Calculated properties

BC2N [Pmm2] by HSE06@PBE -> calculated lowest direct bandgap 3.106 eV
Pd3In5Al [P3m1] by MACE-MPA-0 (machine-learned potential) (remark: without LO-TO splitting) -> ω_max(Γ) 189 cm-1
Ca2NiMoSb4 [P-4m2], at 6 GPa by GGA-PBE -> DOS within ~0.2 eV of EF 0.478 states/eV per atom
NbWV2O8 [P2/m], +2% uniaxial deformation along [100] by GGA-PBE -> average volume per atom 11 Å3/atom
PtCu2Al [Cmmm] by SevenNet-l3i5 (machine-learned potential) -> average volume per atom 14 Å3/atom
InGaAlN3 [P3m1] by GW (G0W0@PBE) -> calculated lowest direct bandgap 1.464 eV
LuYSc2O6 [P4/mmm], at the lattice parameters of LuYAl2O6 by GGA-PBE -> calculated lowest direct bandgap 2.294 eV
Cr2HfTiN4 [P2/m], +3.6% shear strain between [100] and [010] by TPSS (remark: doubtful) -> DOS within ~0.2 eV of EF 0.243 states/eV per atom, degree of spin polarisation around EF -77.29 %, highest spin moment of any atom 2.334 μB
ordered InSb0.5P0.5 [P-4m2] by GGA-PBE -> ρ_calc 5.087 g/cm3, mean nearest-neighbour distance 2.684 Å, unit-cell edge length a 4.446 Å, lattice parameter c 6.313 Å, Sb-site bond length averaged over the 4 nearest neighbours 2.821 Å
WReS3Se, isolated sheet, εyy = +3%, other strain components zero, y in-plane and ⊥ shortest lattice vector by rev-vdW-DF2 (remark: doubtful: the cell may not be fully relaxed) -> DOS within ~0.2 eV of EF 0.848 states/eV per atom
InBi (indium bismuthide) [Immm], +0.5% uniaxial deformation along [100] by GGA-PBEsol -> DOS within ~0.2 eV of EF 0.441 states/eV per atom, mean Fermi speed 11.48 10⁵ m/s, σ_uniaxial (tensile > 0) 0.447 GPa
CsCl-type CsI [Pm-3m] by LDA -> νH 0.252, longitudinal acoustic velocity (polycrystalline average) 2.454 km s⁻¹, transverse sound velocity vt of the polycrystalline aggregate 1.413 km s⁻¹, Debye characteristic temperature from elastic data 133.4 K [experimental value: Poisson's ratio 0.255 (298 K, adiabatic, Hill average of single-crystal elastic constants, ultrasonic), longitudinal speed of sound 2.212 km/s (CsCl structure, polycrystal, derived from elastic constants and density, VRH average), transverse speed of sound 1.276 km/s (CsCl type, 286 K, Hill average of single-crystal elastic constants, ultrasonic pulse), Debye temperature 124 K (single crystal)]
TaPtSe4 [C2/c], +0.75% uniaxial deformation along [010] by PBE+D3(BJ) -> DOS within ~0.4 eV of EF 0.501 states/eV per atom, strain energy Es 0.350 meV/atom, σ_uniaxial (tensile > 0) 0.787 GPa
Li16Nb2N8O [R-3] by PET-OMat-S (machine-learned potential) -> average volume per atom 10 Å3/atom
ordered Ge0.75Si0.25 [P6_3mc] by revPBE -> calculated lowest direct bandgap 0.147 eV
Sc2O3 [P-3m1] by LAK -> calculated band gap 4.1 eV [experimental value: Sc2O3 (cubic, Ia-3): band gap 6.0 eV]
VMn [Pm-3m] by SCAN -> DOS within ~0.2 eV of EF 0.243 states/eV per atom, mean Fermi speed 6.251 10⁵ m/s
Pb2ZrSnO6 [P4mm] by MACE-MPA-0 (machine-learned potential) -> lowest ω_opt(Γ) (< 0 if imaginary) -65.44 cm-1
MnNiSeTe [P3m1] by LDA -> net spin moment 0.8 μB/atom
TaSe2 [P63/mmc] by optB88-vdW -> average volume per atom 23 Å3/atom [experimental value: volume 21.58 Å³/atom (diffraction)]
BaSrTi2O6 (BST50) [R3m], +2% equibiaxial strain in (0001) by GGA-PBEsol (remark: without LO-TO splitting) -> ω_max(Γ) 769 cm-1
ordered Ga1.5Al0.5O3 [Cm] by GGA-PBEsol -> average volume per atom 10 Å3/atom
RuPtPdNi [Pmmm], at the lattice parameters of FePtPdNi by r²SCAN -> DOS within ~0.2 eV of EF 1.200 states/eV per atom, degree of spin polarisation around EF -39.97 %, highest spin moment of any atom 1.458 μB
Cd2ZnS2Se [I-4m2] by LDA -> lowest ω_opt(Γ) (< 0 if imaginary) 38.70 cm-1